Simulation summary

[DFT-PBE] trigonal Co2ZrSi6 (P-3m1, trigonal), +2% (11-20) biaxial strain: density of states within about 0.2 eV of the Fermi level = 0.305 states/eV per atom, energy relative to the unstrained cell = 9.328 meV/atom, mean in-plane stress, positive in tension = 4.909 GPa
[DFT (r2SCAN)] trigonal K2TiF6 (P-3m1, trigonal), shear strain of +4.5% between the [11-20] and [1-100] directions: static dielectric constant = 7.8
[DFT-PBEsol] α-Sn (Fd-3m, cubic): volume = 34.8 Å³ per atom; vs experiment: volume 34.19 Å³/atom (diffraction)
[DFT-PBEsol] orthorhombic LuVIn (Fmm2, orthorhombic), +1.5% biaxial strain parallel to (010), zero out-of-plane strain: magnetic moment = 0.00 μB per atom
[vdW-DF-cx] monoclinic MnCl2 (C2/m, monoclinic), +1% uniaxial strain parallel to [100]: largest spin moment on one atom = 4.569 μB, energy relative to the unstrained cell = 0.327 meV/atom, uniaxial stress, positive in tension = 0.476 GPa
[PBE0@PBE] willemite-II Si3N4 (I-43d): calculated smallest direct gap = 6.377 eV; vs experiment: Si3N4 (γ, spinel, Fd-3m): band gap 5.05 eV
[PET-MAD-S 1.6 (machine-learned potential)] trigonal MgCd7S6Se2 (P3m1, trigonal): bulk modulus = 57 GPa
[DFT-PBEsol] rhombohedral KPCO (R3m, rhombohedral): lowest optical phonon at the zone centre (negative if imaginary) = 70.40 cm⁻¹, mean electronic relative permittivity = 2.658, long-wavelength refractive index (mean over directions) = 1.630, birefringence (extraordinary less ordinary index) = 0.301
[r2SCAN+rVV10] Zr2S3Se (P3m1): elastic constant C13 = 8.71 GPa, elastic constant C33 = 36.76 GPa, elastic constant C44 = 10.12 GPa, Poisson's ratio (Hill average) = 0.222
[DFT-PBE] perovskite KNiF3, +1.2% uniaxial strain parallel to [110]: volume = 13.4 Å³ per atom
[PBE0] orthorhombic perovskite BaTiO3, +1% (001) biaxial strain: calculated smallest direct gap = 4.671 eV; vs experiment: unstrained BaTiO3 (tetragonal, P4mm): smallest direct gap 3.13 eV (single crystal, 298 K, from k^2 extrapolation, optical absorption edge)
[DFT-PBE] L12 PtPd3 (Pm-3m): elastic constant C44 = 71.65 GPa, Poisson's ratio (Hill average) = 0.375, longitudinal speed of sound in a polycrystal = 4.306 km/s, transverse speed of sound in a polycrystal = 1.926 km/s, elastic Debye temperature = 260.4 K
[DFT-PBE] rhombohedral In2GaAlSe6 (R3, rhombohedral): formation energy = -0.51 eV per atom
[MACE-MPA-0 (machine-learned potential)] trigonal W2MoCrN4 (P-3m1, trigonal), +1.5% uniaxial strain parallel to [11-20]: energy relative to the unstrained cell = 2.944 meV/atom, uniaxial stress, positive in tension = 6.329 GPa
[PET-OMAD-S+D3(BJ) (machine-learned potential)] CuAu-ordered InGaSb2 (P-4m2), +2% biaxial strain in the (001) plane: energy relative to the unstrained cell = 4.511 meV/atom, mean in-plane stress, positive in tension = 1.119 GPa
[DFT-PBEsol] monoclinic ZrTiWSi6 (P2, monoclinic), -1.5% (001) biaxial strain: volume = 14.0 Å³ per atom